DFT results

trigonal In4SbAs3 [No. 156], +0.8% biaxial strain in the (0001) plane by PBEsol0 => calculated minimum vertical band gap 0.696 eV
trigonal SnSi4C5 [No. 156], +3% uniaxial strain along [1-100] by DFT-PBEsol => conduction-band effective mass 0.42 mₑ
trigonal Pb6S5Se [No. 164] by DFT (LDA) (remark: doubtful: it includes the strain energy of another functional's geometry) => heat of formation -0.59 eV atom⁻¹
monoclinic In5P3As2 [No. 8], +2.4% uniaxial strain along [010], other dimensions held by PET-OMAD-S (machine-learned potential) => strain energy per atom 4.886 meV atom⁻¹, uniaxial stress σ (positive in tension) 2.380 GPa
CsCl-type RuGa by SCAN => heat of formation -0.35 eV atom⁻¹; vs observed: formation enthalpy -70.8 kJ/mol (powder, high-temperature direct synthesis calorimetry)
monoclinic SnGeSi2O8 [No. 6], +1.5% biaxial strain in the (001) plane by SevenNet-l3i5+D3(BJ) (machine-learned potential) => cell volume per atom 9.5 Å^3/atom
Cu2NF [P-4m2] by revPBE => wavenumber of the lowest-lying optical phonon at the Brillouin zone centre (negative if imaginary) 47.57 cm-1
Ba3B6Ge2O16 [P-1], -1% biaxial strain in the (001) plane by PET-OMAD-S (machine-learned potential) => cell volume per atom 11.6 Å^3/atom; vs observed: unstrained Ba3B6Ge2O16 (P-1): volume 11.74 Å³/atom (293 K, diffraction)
LaSc [P4/mmm], +2% biaxial strain in the (001) plane, other dimensions held by DFT (LDA) => density of states within about 0.2 eV of the Fermi energy 1.090 states/eV per atom, mean magnitude of the group velocity on the Fermi surface 3.968 10⁵ m/s
diarsenic triselenide, 2D sheet, +1.6% biaxial strain in its plane by DFT-r2SCAN (remark: doubtful: it relaxed to a cell whose proportions differ from the given one's by over 8%) => E_vac − E_VBM 5.83 eV
Cr3Si-type Nb3Sb, +1.6% uniaxial strain along [001], other dimensions held by DFT-PBE (remark: doubtful) => density of states within about 0.2 eV of the Fermi energy 0.498 states/eV per atom
trigonal NbTa2O6 [No. 164], +1.2% biaxial strain in the (0001) plane by DFT-PBE => density of states within about 0.2 eV of the Fermi energy 0.501 states/eV per atom, strain energy per atom 2.969 meV atom⁻¹, mean biaxial stress (tension positive) 3.852 GPa
CrAlO2Cl2 [Pmm2] by SCAN (remark: doubtful) => conduction-band effective mass 1.71 mₑ
rhombohedral Pb2Cd2SnTe5 [No. 160] by DFT-PBEsol => heat of formation -0.31 eV atom⁻¹
Mn3AsC [Pm-3m] by DFT-PBEsol (remark: not the ground state; doubtful: it includes the strain energy of another functional's geometry) => heat of formation 0.00 eV atom⁻¹
ScSbSeTe2, sheet, -0.5% uniaxial strain along a shortest lattice vector by DFT-HSE06 (remark: doubtful) => electron affinity χ 4.93 eV
tetragonal Sr2ZrTiO6 [No. 87] by DFT-PBEsol => ε(0) 73.8
hexagonal cadmium monosulfide [No. 194] by PBE+D3 => calculated Eg 0.66 eV; vs observed: CdS (P63mc): band gap 2.4 eV (295 K)
monoclinic Mg2CdZnO4 [No. 8] by MACE-MPA-0 (machine-learned potential) => G_Hill 68.35 GPa, E_VRH 177.4 GPa, maximum zone-centre vibrational frequency of the computational cell 574.7 cm-1, energy per atom referenced to the P4/mmm atomic arrangement -31.86 meV atom⁻¹
tetragonal Na3NbO8 [No. 121] by DFT-PBEsol => conduction-band effective mass 2.31 mₑ
tetragonal Sr2SnPbO6 [No. 123] by DFT-r2SCAN => heat of formation -2.12 eV atom⁻¹
CdMg3O4 [P3m1] by DFT-PBEsol => calculated Eg 1.17 eV
cubic LiLu4InS8 [No. 216] by optB88-vdW => heat of formation -1.98 eV atom⁻¹
Nb4AlC3 MAX phase, -0.75% biaxial strain in the (11-20) plane by DFT-r2SCAN => lattice parameter along the a axis 3.128 angstrom, length of lattice vector c 24.07 angstrom, volumetric mass density 7.036 g cm⁻³, avg. NN distance rNN 2.269 angstrom, minimum first-shell coordination distance d_min of Nb 2.153 angstrom, distance from Nb to its farthest first-shell neighbor 2.252 angstrom; vs observed: unstrained Nb4AlC3 (MAX phase, P63/mmc): a = 3.12, c = 24.12 Å; unstrained Nb4AlC3 (P63/mmc): density 6.98 g/cm³
orthorhombic ZrMoCSn [No. 25] by DFT-PBEsol => volumetric mass density 7.085 g cm⁻³, avg. NN distance rNN 2.244 angstrom, lattice parameter along the a axis 3.095 angstrom, length of lattice vector b 3.118 angstrom, length of lattice vector c 7.720 angstrom, mean distance d_avg of the 4 nearest atoms from the Zr site 2.905 angstrom
monoclinic InGaAlP3 [No. 8] by MACE-MPA-0 (machine-learned potential) => heat of formation -0.42 eV atom⁻¹
monoclinic MgCdZn2O4 [No. 6] by DFT-PBEsol => hole effective mass (harmonic mean over directions) 0.485 mₑ
monoclinic YInGa4Al2N8 [No. 8] by PW91 => calculated minimum vertical band gap 1.867 eV
monoclinic In3GaTe2Se2 [No. 8], -1.5% uniaxial strain along [100] by PBE0 (remark: doubtful: the step to a band edge, which was taken from another method's bands, may not hold here) => calculated Eg 1.24 eV
monoclinic GeSiCSn [No. 8], +1.5% biaxial strain in the (001) plane by PET-MAD-S 1.6 (machine-learned potential) => cell volume per atom 18.6 Å^3/atom
monoclinic cobalt diantimonide, +1% uniaxial strain along [100], other dimensions held by DFT-PBE => avg. NN distance rNN 2.544 angstrom, minimum first-shell coordination distance d_min of Co 2.519 angstrom, distance from Co to its farthest first-shell neighbor 2.612 angstrom
tetragonal ZnPbS2 [No. 129], at 2 GPa by r2SCAN+SOC => density of states within about 0.2 eV of the Fermi energy 0.183 states/eV per atom